Computed values

Within DFT-PBEsol, SnSiO4 [I41md] is found to have a ΔEf of -2.13 eV atom⁻¹. Within DFT-PBEsol, Be2ZnF6 [C222] is found to have a directionally averaged hole effective mass (harmonic mean) of 3.668 m_0. A 2D slab of InTe [R3m] (3L) was studied in PBE+D3(BJ), where its mean nearest-neighbor separation equals 2.825 Å, its vertical distance between the top and bottom atoms equals 22.95 Å and its mean interlayer spacing ⟨d⟩ equals 8.684 Å. A (110)-oriented surface of GaP (d_slab = 3.8 Å) was studied in DFT-PBE, where its ionization potential (IP) equals 5.65 eV. Experimentally, it has an ionisation energy of 5.95 eV ((110) face). Within PET-OMat-S (machine-learned potential), RuCo6 [C2/m] is found to have an incompressibility of 155 GPa. V_B (q = 0) (site 3 of 4) in GaAlB4N6 [Pm] (supercell of 24 atoms) was studied in DFT-PBEsol, where its calculated widest band gap in the vicinity of the Fermi level equals 1.784 eV and its calculated energy separation between the highest filled and lowest empty states equals 0.000 eV. BiTlS2 [R-3m] (biaxially strained by +1.5% in the (0001) plane) was studied in DFT-r2SCAN, where its calculated widest band gap in the vicinity of the Fermi level equals 0.583 eV and its calculated energy separation between the highest filled and lowest empty states equals 0.583 eV. As measured, unstrained BiTlS2 (R-3m) has a band gap of 0.4 eV. Within DFT-PBE, a (110)-oriented surface of B2 TiCo (d_slab = 8.4 Å) is found to have a largest local spin magnetic moment μ_spin of 0.636 Bohr magnetons. A (100)-oriented surface of WGeSi [Cmcm] (d_slab = 9.3 Å) was studied in DFT-PBE, where its workfunction equals 4.40 eV. Within HSE06@PBE, Si_i (q = 0) in ZnSiN2 [P3m1] (-0.75% biaxial strain in the (0001) plane of the ordered structure, 36-atom supercell) is found to have a calculated widest band gap in the vicinity of the Fermi level of 1.490 eV and a calculated energy separation between the highest filled and lowest empty states of 1.490 eV. Within RPBE, a (010) film of CoB (about 11 Å thick, with C for the outermost B) (remark: doubtful) is found to have a workfunction of 4.20 eV. Within PW91, a (001)-oriented surface of keatite (SiO2) (d_slab = 4.6 Å) is found to have an ionization potential (IP) of 6.28 eV. In the lab, SiO2 (amorphous) shows an ionisation energy of 9.4 eV. A (11-20)-oriented surface of 2H delafossite AlCuO2 (d_slab = 7.1 Å) was studied in DFT-HSE06, where its calculated energy band gap equals 2.95 eV. Within DFT-PBEsol, As_In (q = 0) in In3AlSbAs3 [R3m] (vs. pure elements, 32 atoms/cell) is found to have a ΔEf of 1.34 eV. A (001)-oriented surface of Au4Pd [C2/m] (d_slab = 18.0 Å) was studied in DFT-PBE (remark: doubtful: it includes the strain energy of another functional's geometry), where its surface energy per unit area equals 0.85 J m-2. The (110) surface of HfTiSe4 [I41/amd] (12.5 Å film) was studied in DFT (LDA) (remark: doubtful: it includes the strain energy of another functional's geometry), where its surface energy per unit area equals 0.34 J m-2.